First-principles data

## cubic Ti-Ta-Fe-Ir compound TiTaFeIr [F-43m, no. 216]
r2SCAN+rVV10 results
average volume per atom: 14.8 Å^3/atom

## trigonal Pb$_7$Si$_2$C$_3$ [P3m1, no. 156]
LAK results
average volume per atom: 26.2 Å^3/atom

## CdI2-type SiS2 [P-3m1]
HSE06+D3 results
average volume per atom: 18.2 Å^3/atom
lab value: SiS2 (I-42d): volume = 21.34 Å³/atom (diffraction)

## PbSn4Se5 [R-3m]
PBEsol results
average volume per atom: 26.7 Å^3/atom

## trigonal BaAlGeH [P3m1, no. 156], uniaxial strain ε = +1% along [0001]
LDA results
average volume per atom: 20.2 Å^3/atom
lab value: unstrained BaAlGeH (P3m1): volume = 21.32 Å³/atom (300 K, diffraction)

## orthorhombic Ba-Sr-Hg compound BaSr$_2$Hg$_4$ [Immm, no. 71], -4.5% equibiaxial strain in (001)
PBEsol results
average volume per atom: 30.2 Å^3/atom

## monoclinic gadolinium yttrium lutetium oxide (GdY$_3$Lu$_4$O$_{12}$) [Pm, no. 6]
SevenNet-0 (machine-learned potential) results
average volume per atom: 13.7 Å^3/atom

## trigonal Sr$_4$Au$_4$AsPBi$_2$ [P3m1, no. 156]
r²SCAN results
average volume per atom: 27.2 Å^3/atom